Task: estimate the DFT (r2SCAN) result for the (11-20) surface of pilsenite (Bi4Te3) (R-3m) (9.0 Å film).
Answer: theoretical band gap 0.17 eV

Task: estimate the HISS result for trigonal ordered Cd<sub>0.25</sub>Zn<sub>0.75</sub>Se<sub>0.5</sub>Te<sub>0.5</sub> (P3m1, No. 156).
Answer: theoretical band gap 1.17 eV

Task: estimate the DFT (r2SCAN) result for triclinic Co<sub>2</sub>HfSc<sub>2</sub>Zr<sub>2</sub> (P1, No. 1).
Answer: theoretical band gap 0.00 eV

Task: estimate the GW (G₀W₀@r²SCAN) result for orthorhombic magnesium telluride (Cmc2<sub>1</sub>, No. 36).
Answer: theoretical band gap 4.02 eV
Measurements on MgTe (F-43m) find a band gap of 3.67 eV (2 K).

Q: What does DFT (r2SCAN) give for the (11-20) surface of Co2Pt2Ni3 (R3m) (3.9 Å film)?
A: The theoretical band gap is 0.00 eV.

Task: estimate the PBEsol+U result for a (010)-oriented monoclinic BeCuGaSe<sub>3</sub> surface (Cm, No. 8) (7.7 Å film).
Answer: theoretical band gap 1.84 eV

Task: estimate the BEEF-vdW result for a (101)-oriented tetragonal Ba<sub>3</sub>Ni<sub>2</sub>O<sub>6</sub> surface (I4/mmm, No. 139) (11.4 Å film).
Answer: theoretical band gap 0.00 eV

Q: What does HSEsol give for a thin film exposing the (0001) face of Ga<sub>2</sub>Mn<sub>2</sub>Si (about 10 Å thick (on the ordered crystal's own axes))?
A: The theoretical band gap is 0.00 eV.

Q: What does OFR2 give for a sheet of MoTe2 (P-6m2) (4 layers)?
A: The theoretical band gap is 1.00 eV.
In experiments on MoTe2 (phase not stated), the optical gap is 1.1 eV (monolayer, A-exciton energy).

Q: What does hybrid DFT (HSE06) give for monoclinic pentavanadium octasulfide (C2/m, No. 12)?
A: The theoretical band gap is 0.79 eV.

Task: estimate the hybrid DFT (HSE06) result for a thin film exposing the (001) face of Ag<sub>3</sub>Au<sub>2</sub>Zn<sub>6</sub> (about 10 Å thick (on the ordered crystal's own axes), with Hg for the outermost Au).
Answer: theoretical band gap 0.00 eV

Q: What does r²SCAN+SOC give for the (110) surface of Ir3Rh2 (I4/mmm) (7.6 Å film)?
A: The theoretical band gap is 0.00 eV.

Task: estimate the hybrid DFT (HSE06) result for tetragonal Mn<sub>4</sub>Nb<sub>5</sub>W (P4/mmm, No. 123).
Answer: theoretical band gap 0.00 eV

Task: estimate the hybrid DFT (HSE06) result for the (111) surface of La6CSb2 (Fm-3m) (5.8 Å film).
Answer: theoretical band gap 0.00 eV

Task: estimate the hybrid DFT (HSE06) result for a thin film exposing the (110) face of IrRuSc<sub>2</sub> (about 9 Å thick).
Answer: theoretical band gap 0.00 eV

Q: What does hybrid DFT (HSE06) give for monoclinic ordered CaBiO<sub>2</sub>I<sub>0.75</sub>Br<sub>0.25</sub> (Cm, No. 8)?
A: The theoretical band gap is 3.91 eV.

Task: estimate the DFT (PBEsol) result for a (100)-oriented orthorhombic ordered In<sub>0.2</sub>Ga<sub>0.8</sub>Sb surface (Imm2, No. 44) (4.4 Å film).
Answer: theoretical band gap 0.97 eV

Task: estimate the WC result for cubic ordered InSb<sub>0.25</sub>P<sub>0.75</sub> (P-43m, No. 215).
Answer: theoretical band gap 0.00 eV

Q: What does hybrid DFT (HSE06) give for a (001)-oriented tetragonal Ca<sub>4</sub>In<sub>2</sub>O surface (I4<sub>1</sub>/amd, No. 141) (20.5 Å film)?
A: The theoretical band gap is 0.00 eV.

Task: estimate the HISS result for a (100)-oriented tetragonal Ag<sub>2</sub>Al<sub>2</sub>Sr surface (I4/mmm, No. 139) (4.3 Å film).
Answer: theoretical band gap 0.00 eV

Task: estimate the WC result for wurtzite cadmium selenide (P6<sub>3</sub>mc, No. 186).
Answer: theoretical band gap 0.45 eV
In experiments on it, the band gap is 1.75 eV (wurtzite, 300 K).

Q: What does hybrid DFT (HSE06) give for the (010) surface of Y3RhPd2InSn2 (Amm2) (13.3 Å film)?
A: The theoretical band gap is 0.00 eV.

Q: What does HSE06+D3 give for a two-dimensional crystal of monoclinic BiSb<sub>3</sub>Se<sub>4</sub>Te<sub>2</sub> (Cm, No. 8) (1 layer)?
A: The theoretical band gap is 1.36 eV.

Task: estimate the DFT-LDA result for monoclinic F<sub>6</sub>SrW (C2, No. 5).
Answer: theoretical band gap 0.00 eV